Calculated properties

praseodymium hexaboride [Pm3̄m] / revPBE / V/N: 10.3 Å^3/atom [observed: volume = 10.00 Å³/atom (diffraction)]
B1 rubidium iodide / PBE / bulk modulus: 9 GPa [observed: bulk modulus = 11 GPa (polycrystal, 298 K)]
full-Heusler Ru₂TiSi / PBE+D3 / V/N: 13.1 Å^3/atom
antiperovskite tetrairon nitride / HSE06 / net spin moment: 2.28 μB per atom [observed: saturation moment per atom = 1.8 μB]
stibnite-type bismuth sulfide / optB88-vdW / shear modulus (isotropic average): 17.0 GPa / polycrystalline elastic modulus E: 44.0 GPa / isotropic transverse contraction ratio: 0.291 / elastic constant C11: 41.6 GPa / elastic constant C12: 22.7 GPa / elastic constant C13: 19.9 GPa [observed: Young's modulus = 41.5 GPa]
sodium trihydrogen selenite [P2₁/c] / PBE / formation energy per atom: -1.03 eV per atom [observed: formation enthalpy = -1316.6 kJ/mol (single crystal, 298.15 K, solution/reaction calorimetry)]
rock-salt LaSe [Fm-3m] / PBEsol / V/N: 27.3 Å^3/atom [observed: volume = 27.65 Å³/atom (diffraction)]
Co₃Sn₂S₂ [R3̄m] / PBE / formation energy per atom: -0.34 eV per atom
MnPS3 [C2/m] / SCAN / formation energy per atom: -0.64 eV per atom
BaSm2ZnO5 [Pnma] / PBE0 (remark: 4f levels left out) / calculated bandgap energy: 5.31 eV
Heusler Co2FeGe [Fm-3m] / PBE+D3 / m_spin(Co): 1.38 Bohr magnetons / m_spin(Fe): 2.81 Bohr magnetons [observed: ordered moment = 2.56 μB (for Fe, 5 K, powder neutron diffraction)]
thortveitite-type manganese pyrophosphate [C2/m] / RPBE / V/N: 12.3 Å^3/atom [observed: volume = 11.45 Å³/atom (diffraction)]